DFT results

We ran LAK on vacancy-ordered double perovskite cesium tellurium bromide (Fm-3m) and found that its unit-cell parameter a is 11.022 Å. Experiment gives Cs2TeBr6 (Fm-3m) a = 10.873 Å (diffraction).

We ran RPBE on K2S5Sn2 (C2/c) and found that its unit-cell parameter a is 11.394 Å, its cell length b is 8.334 Å, its unit cell dimension c is 11.911 Å and its lattice parameter β is 108.23 degrees.

We ran B3LYP on Th3Si2 (P4/mbm) and found that its unit-cell parameter a is 7.971 Å and its unit cell dimension c is 4.224 Å. Experiment gives it a = 7.841, c = 4.166 Å (tetragonal).

When ferroelectric tin thiohypodiphosphate is calculated with OFR2, the unit-cell parameter a is 6.531 Å, the cell length b is 7.483 Å, the unit cell dimension c is 11.456 Å and the lattice parameter β is 123.99 degrees. In the lab, it shows a = 6.523 Å (293 K, X-ray powder diffraction, on the paper's own axes).

When tetragonal potassium azide (I4/mcm) is calculated with PBE0, the unit-cell parameter a is 6.156 Å and the unit cell dimension c is 7.172 Å. Experiment gives KN3 (I4/mcm) a = 6.119, c = 7.101 Å (diffraction).

We ran BEEF-vdW on cubic antimony trioxide and found that its unit-cell parameter a is 11.766 Å. In experiments on Sb2O3 (Fd-3m), a = 11.152 Å (senarmontite, cubic, 299 K).

When RhSi (rhodium silicide) (P2_1/c) is calculated with rev-vdW-DF2, the unit-cell parameter a is 4.598 Å, the cell length b is 4.585 Å, the unit cell dimension c is 5.597 Å and the lattice parameter β is 115.28 degrees. In experiments on RhSi (P21/c), a = 4.589, b = 4.573, c = 5.524 Å (powder, on the paper's own axes).

We ran rVV10 on Cr3Si-type triniobium aluminide and found that its unit-cell parameter a is 5.225 Å. Experiment gives it a = 5.19 Å (powder).